Ag2HgGeS4 (space group I-4) | PET-OMAD-S (machine-learned potential) | Voigt–Reuss–Hill shear modulus 15.34 GPa | Young's modulus E in the Hill approximation 42.52 GPa | elastic stiffness constant C11 75.26 GPa | elastic stiffness constant C12 58.09 GPa | elastic stiffness constant C13 55.15 GPa | elastic stiffness constant C33 73.04 GPa
Zr2In (space group P63/mmc), neutral H at an interstitial site (H(i)), 36-atom cell | N12 | mean density of states in a window of roughly ±0.4 eV centred on EF 1.017 states/eV per atom
Ra2CaBi2 (space group Cc) | DFT (r2SCAN) | a-axis length 5.275 angstrom | cell length b 19.71 angstrom | lattice parameter c 9.079 angstrom
HfNi7Mn8 (space group Fd-3m), far pair | DFT (r2SCAN) | mean density of states in a window of roughly ±0.4 eV centred on EF 0.472 states/eV per atom | near-EF spin polarization -26.79 % | net spin magnetic moment per cell 68.39 μ_B | largest local magnetic moment (spin contribution) 3.826 μ_B
Hf3N4 (space group R-3m) | hybrid DFT (HSE06) | calculated smallest direct gap 2.592 eV; vs experiment: Hf3N4 (I-43d): band gap = 2.05 eV (soft X-ray absorption and emission spectroscopy)
LaPtPdIn (space group P-6m2) | WC | mean density of states in a window of roughly ±0.4 eV centred on EF 0.486 states/eV per atom
Y2Mg3SiGe (space group P-1) | DFT (PBEsol) | ΔHf -0.51 eV/atom
Hf6CuZn5 (space group Immm), (001) surface, 13.8 Å film | hybrid DFT (HSE06) (remark: doubtful: it includes the strain energy of another functional's geometry) | surface formation energy 1.90 J/m^2
ZrNH (space group P4/nmm) | DFT (r2SCAN) | V/N 11.7 Å³/atom
ScTi2PtN (space group I4/mcm) | HISS | calculated electronic band gap 0.00 eV
Mo2HfTaC2N2 (space group C2/m) | PET-MAD-S 1.6 (machine-learned potential) | bulk modulus 274 GPa
Ba2Au3SnSb4 (space group C222), Sr at the Ba position (SrBa), 1 in 6 | SOGGA11 | mean density of states in a window of roughly ±0.4 eV centred on EF 0.318 states/eV per atom
RuIr3Co3 (space group P63/m), neutral Ru-site vacancy (VRu), 28-atom cell | DFT (r2SCAN) | mean density of states in a window of roughly ±0.4 eV centred on EF 1.061 states/eV per atom | near-EF spin polarization -1.81 % | largest local magnetic moment (spin contribution) 2.021 μ_B
TaCo (space group Cmcm), (110) surface, 12.7 Å film | HISS (remark: doubtful: it includes the strain energy of another functional's geometry) | surface formation energy 3.02 J/m^2
KZrF5 (space group Immm), (001) surface, 9.1 Å film | DFT (PBEsol) | ionization potential 9.48 eV
Ba4PdZn3 (space group Pmm2), neutral Pd-site vacancy (VPd), 32-atom cell | HISS | mean density of states in a window of roughly ±0.4 eV centred on EF 0.734 states/eV per atom
ordered Ga2Se1.5S0.5Te (space group Cm) | PET-MAD-S 1.6 (machine-learned potential) | polycrystalline transverse sound velocity 2.026 km/s | ΘD (elastic) 219.1 K
CsMnTe2 (space group P-1), neutral Te-site vacancy (VTe) (8-fold site), 32-atom cell | r²SCAN+rVV10 (remark: doubtful: the moment doesn't fit the electron count, so bands are partly filled on this k-mesh) | net spin magnetic moment per cell 1.587 μ_B | largest local magnetic moment (spin contribution) 4.364 μ_B
BaZnO2 (space group Pnma), (100) surface, 14.9 Å film | r²SCAN+SOC (remark: doubtful: it includes the strain energy of another functional's geometry) | surface formation energy 1.05 J/m^2
Zr6N5 (space group C2/m), (110) surface, 9.3 Å film | HISS (remark: doubtful: it includes the strain energy of another functional's geometry) | surface formation energy 2.43 J/m^2
LaNi3Cu2 (space group P6/mmm) | hybrid DFT (HSE06) | mean density of states in a window of roughly ±0.4 eV centred on EF 0.347 states/eV per atom
La2H2Cl3I (space group P3m1), neutral F at an interstitial site (F(i)), 32-atom cell | PBEsol+D3(BJ) | calculated HOMO-LUMO energy gap ΔEHL 0.000 eV
Mg2Si (space group Fm-3m), Nb substituting for Mg, 3.85% Nb | DFT (LDA) | largest local magnetic moment (spin contribution) 0.538 μ_B
Hf5TaC4N2 (space group P-3m1), neutral Hf-site vacancy (VHf) (site 3 of 3), 36-atom cell, from the pure elements | r²SCAN+SOC (remark: doubtful: it includes the strain energy of another functional's geometry) | defect formation energy 4.97 eV